Simulation summary

| Crystal | Space group | System | Theory | Remark | V/N [A^3/atom] | measured |
|---|---|---|---|---|---|---|
| SrMgSb | I4/mmm | - | PET-MAD-S 1.6 (machine-learned potential) | - | 29.5 | - |
| InGaTe3 | Cmc21 | - | rev-vdW-DF2 | - | 32.4 | - |
| LaAu2 | Cmmm | - | BEEF-vdW | - | 25.2 | - |
| α-titanium | P63/mmc | +1% biaxial strain in the (11-20) plane | spline MEAM (force field) | - | 17.6 | unstrained Ti (P63/mmc): volume = 17.66 Å³/atom (diffraction) |
| In4Al3P6Sb | R3m | - | r2SCAN | - | 24.7 | - |
| CaSnC2O6 | R-3 | +3% biaxial strain in the (0001) plane | r2SCAN | - | 13.3 | - |
| Sc2GeO4 | R-3m | at 6 GPa | PBEsol | - | 11.9 | - |
| Al2Sc3Ga2N7 | I4mm | - | MACE-MPA-0 (machine-learned potential) | - | 10.3 | - |
| ZrSe3 (zirconium triselenide) | P21/m | +0.8% uniaxial strain along [001] | rev-vdW-DF2 | - | 24.0 | unstrained ZrSe3 (P21/m): volume = 23.89 Å³/atom (diffraction) |
| Hg3SeTe2 | I-4m2 | - | PET-OMat-S (machine-learned potential) | - | 34.8 | - |
| Mo4IrRhCu2 | P4/mmm | -3% biaxial strain in the (001) plane | GAM | - | 14.0 | - |
| P4S9 (tetraphosphorus nonasulfide) | P21/c | -1% uniaxial strain along [100] | r²SCAN+D4 | - | 25.1 | unstrained P4S9 (P21/c): volume = 25.03 Å³/atom (diffraction) |
| Zn2Cd3Se3Te2 | R3m | - | SevenNet-0 (machine-learned potential) | - | 29.7 | - |
| COTe | R3m | - | r²SCAN+D4 | - | 27.0 | - |
| Mg2GdNi9 | R-3m | - | PBEsol | - | 12.9 | - |
| SrZnIn3 | I4mm | - | r²SCAN+D3(BJ)+SOC | - | 25.3 | - |
| CrVZrN3 | P3m1 | - | PBEsol | - | 9.5 | - |
| Y4Co2Sn5 | C2/m | - | PBEsol | - | 22.5 | - |
| Mg8SeTe7 | Fmm2 | -1.5% biaxial strain in the (100) plane | PET-OMat-S (machine-learned potential) | - | 33.0 | - |
| VFePd4 | Cmmm | - | PBEsol | doubtful | 13.8 | - |
| NiMo5Ir2 | P-4m2 | - | r2SCAN | - | 14.8 | - |
| TiTaPt2AlCu3 | Pmm2 | - | EAM (force field) | doubtful: it relaxed to a cell whose proportions differ from the given one's by over 8% | 14.2 | - |
| Li2CaMgI6 | R3 | - | SevenNet-l3i5 (machine-learned potential) | - | 34.2 | - |
| InNbH5 | Imma | - | PET-MAD-S 1.6 (machine-learned potential) | - | 9.6 | - |
| GeSnC | I41md | - | PBEsol | doubtful: it relaxed to a cell whose proportions differ from the given one's by over 8% | 18.3 | - |
| MgCN2 | R-3m | -2% uniaxial strain along [0001] | vdW-DF-cx | - | 11.0 | - |
| Fe2Sb3 | R-3c | +0.75% biaxial strain in the (0001) plane | HSE06 | doubtful | 22.4 | - |
| B5NAs2Sb2 | R3m | - | HSE06 | - | 13.9 | - |
| O1-nickel dioxide | P-3m1 | - | r²SCAN+rVV10 | - | 9.6 | - |
| Hg3Zn3Se4Te2 | Cm | -1.6% biaxial strain in the (100) plane | HSE06 | - | 27.7 | - |
| Ni2Si | Fm-3m | - | LDA | - | 11.7 | Ni2Si (P63/mmc): volume = 10.51 Å³/atom (diffraction) |
| MgZn3SeSTe2 | Cm | - | MACE-MPA-0 (machine-learned potential) | - | 26.6 | - |